crystal	symmetry	case	method	remark	computed band gap [eV]	lab value
RbK2YI6	R-3	-	HSE06	-	4.61	-
Al2O5Si	Cmcm, No. 63	-	DSH	-	9.67	Al2O5Si (Pnma): band gap 9.1 eV (single crystal, XPS valence edge plus core-level electron energy loss onset)
GeIn2	C2/m, No. 12	-	HSEsol	-	0.00	-
AuCsO	Cmcm, No. 63	-	HSE06	-	2.71	-
BiLu2O6Y	R3, No. 146	-	DSH	-	5.06	-
BeZnS2	Pmn21	-	HSE06	-	3.88	-
AuCuK2Te2	C2/m, No. 12	-	DSH	-	2.77	-
SrAg5	P6/mmm	+3% biaxial strain in the (11-20) plane, other dimensions held	HSE06	-	0.00	-
Se3Ti2	R-3c, No. 167	-	rSCAN	-	0.00	-
AgCsHgSe2	I-4m2, No. 119	-	rMS-RPBEl	-	0.43	-
ordered SrCaMg0.5Cd0.5AsSb	Cm, No. 8	-	HSE06	-	1.45	-
CGeTi2 MAX phase	P6_3/mmc, No. 194	+1.5% biaxial strain in the (10-10) plane, other dimensions held	HSE06	-	0.00	unstrained CGeTi2 (P63/mmc): band gap 0 eV (a metal, no gap)
InO6Sr2Ta	C2/m, No. 12	-	DD-r2SCANH+SOC	-	6.75	InO6Sr2Ta (P21/c): band gap 3.84 eV (powder, diffuse reflectance)
AlSiTe	R-3m	+1.5% shear strain between [1-100] and [0001]	r2SCANh	-	1.55	-
half-Heusler LiZnAs	F-43m	at 6 GPa	GLLB-SC	-	1.75	LiZnAs (F-43m) at ambient pressure: band gap 1.5 eV (direct)
LaCu2Ga3	P6/mmm	-0.8% biaxial strain in the (10-10) plane	PBEsol	-	0.00	-
AlAu3Ga2O6	C2/m, No. 12	on the lattice of Ag3AlGa2O6	MS-PBEl	doubtful: the gap is so narrow that the bands may be crossed or inverted	0.05	-
SeZn	P3m1, No. 156	-	PBEsol	-	1.26	SeZn (F-43m): band gap 2.7 eV (bulk)
ordered Sn0.3Si0.7	I-4m2, No. 119	+1.5% uniaxial strain along [110]	PBEsol	-	0.00	-
Bi2O2Se	I4/mmm, No. 139	-0.5% uniaxial strain along [100]	DD-RSH-CAM	-	1.08	-
scheelite-type O4ScV	-	-	r2SCAN+D3(BJ)-ATM	-	2.78	O4ScV (I41/amd): optical gap 3.49 eV (77 K, lowest band of the luminescence excitation spectrum)
Ga4C3	R-3m	+0.8% biaxial strain in the (0001) plane	HISS	-	1.58	-
Rb3AuBr2	Immm	-	r²SCAN	-	3.67	-
AlCNbTi	P-3m1, No. 164	-	HSE06	-	0.00	-
Hf2IrPd	Fm-3m	on the lattice of Hf2MnPd	vdW-DF-cx	-	0.00	-
AlO4P	P2_1, No. 4	-2.4% biaxial strain in the (001) plane	HISS	-	8.45	unstrained AlO4P (phase not stated): optical gap 8.1 eV
Al2La6O	Fm-3m, No. 225	+0.75% uniaxial strain along [110]	WC	-	0.00	-
V2InN	P63/mmc	-	HSE06	-	0.00	-
ordered Cd0.25Zn0.75Se0.25Te0.75	Pmm2, No. 25	-	HSE06	-	1.89	-
CdPtW	P4/nmm, No. 129	+3% biaxial strain in the (001) plane, other dimensions held	HSE06	-	0.00	-
InSbSn	P6_3mc, No. 186	+2.4% uniaxial strain along [0001], other dimensions held	HSEsol+SOC	-	0.00	-
I2Sr	P-62m, No. 189	-	HSE06	-	4.06	-